{"formula": "ThAc₂CaAs₄", "sg": "#123", "xc": "r2SCAN meta-GGA", "volume per atom [Å^3/atom]": 30}
{"formula": "BaC₄O₄", "sg": "#124", "xc": "r2SCAN meta-GGA", "volume per atom [Å^3/atom]": 15, "measured": "BaC4O4 (I4/mcm): volume 13.94 Å³/atom (diffraction)"}
{"formula": "TlCa2BiTe4", "sg": "Pmmm", "xc": "r2SCAN+rVV10", "volume per atom [Å^3/atom]": 33}
{"formula": "Pt3O6(NO2)(NO3)", "sg": "P312", "xc": "r2SCAN+D4", "volume per atom [Å^3/atom]": 14}
{"formula": "tetragonal BiOCl", "sg": "P4/nmm", "xc": "r2SCAN+D3", "volume per atom [Å^3/atom]": 19, "measured": "volume 18.59 Å³/atom (diffraction)"}
{"formula": "Ta2Si2CN4", "sg": "P-3m1", "xc": "r2SCAN+rVV10", "volume per atom [Å^3/atom]": 11}
{"formula": "NiLuSi₃", "sg": "#65", "xc": "r2SCAN meta-GGA", "volume per atom [Å^3/atom]": 16}
{"formula": "YNaRb₂I₆", "sg": "#225", "xc": "r2SCAN+rVV10", "volume per atom [Å^3/atom]": 44}